| Crystal | Space group | Method | Volume [Å³ per atom] | lab value |
|---|---|---|---|---|
| Mo₅Si₃C | P6₃/mcm | DFT (r2SCAN) | 13 | - |
| Ba2Bi | I4/mmm | r2SCAN+rVV10 | 44 | - |
| YOCl | R-3m | DFT (r2SCAN) | 20 | YOCl (P4/nmm): volume 16.75 Å³/atom (diffraction) |
| CsRb₂AlF₆ | F4̄3m | DFT (r2SCAN) | 18 | - |
| Ga₂TeS₂ | Cc | r2SCAN+rVV10 | 24 | - |
| Li₂TlBi₃F₁₆ | P4̄ | DFT (r2SCAN) | 14 | - |
| NaSn2 | P6/mmm | DFT (r2SCAN) | 26 | NaSn2 (C2/m): volume 28.91 Å³/atom (150 K, diffraction) |
| Ca₂TiGeN₄ | I4̄ | DFT (r2SCAN) | 14 | - |
| arsenic(III) telluride (As₂Te₃) | P6₃mc | rev-vdW-DF2 | 28 | As2Te3 (C2/m): volume 28.47 Å³/atom (diffraction) |
| Na₂InNbS₄ | I4̄2m | r2SCAN+rVV10 | 24 | - |
| Cs2LiLuBr6 | P-3m1 | DFT-PBEsol | 33 | - |
| RbK₇GaSn | P3m1 | DFT (r2SCAN) | 63 | - |
| Na₄Te₃ | I4̄3d | r2SCAN+rVV10 | 29 | - |
| Na₃LuTiO₅ | C2/m | hybrid DFT (HSE06) | 12 | - |
| TiNbCN | R3m | DFT (r2SCAN) | 10 | - |
| LiVWO₆ | R3 | r2SCAN+rVV10 | 11 | - |
| antimonyl bromide (SbOBr) | Pmn2₁ | r2SCAN+D4 | 21 | - |
| γ-eucryptite (LiAlSiO4) | Pc | DFT (r2SCAN) | 12 | volume 11.67 Å³/atom (diffraction) |
| Ti₆C₃O₄ | R3̄m | DFT (r2SCAN) | 11 | - |
| ZrBrCl | R3m | r2SCAN+rVV10 | 23 | - |
| CdSb2S3I2 | C2/m | r2SCAN+D4 | 30 | - |
| K₃Cu₃Bi₂ | R3̄m | r2SCAN+rVV10 | 28 | - |
| CsTaB2O6 | Pmn21 | r2SCAN+rVV10 | 14 | volume 14.41 Å³/atom (diffraction) |
| Fe3CuN | Pm-3m | DFT (r2SCAN) | 11 | - |
| ordered Ta₀.₅Nb₀.₅B₂ | Cmcm | DFT (r2SCAN) | 9 | - |
| Bi₂SnTe₄ | R3̄m | r2SCAN+rVV10 | 34 | - |
| Li₄CdO₃ | I4̄m2 | r2SCAN+rVV10 | 10 | - |
| KSnAs | P6₃mc | r2SCAN+rVV10 | 31 | volume 31.21 Å³/atom (diffraction) |
| nitronium nitrate (nitric anhydride) | P6₃/mmc | r2SCAN+rVV10 | 11 | volume 11.89 Å³/atom (diffraction) |
| DyScCuAg₃ | P4mm | DFT (r2SCAN) | 19 | - |
| NaLiZnS2 | P3m1 | DFT (r2SCAN) | 18 | - |
| RbY₂CuS₄ | Cmcm | r2SCAN+rVV10 | 23 | - |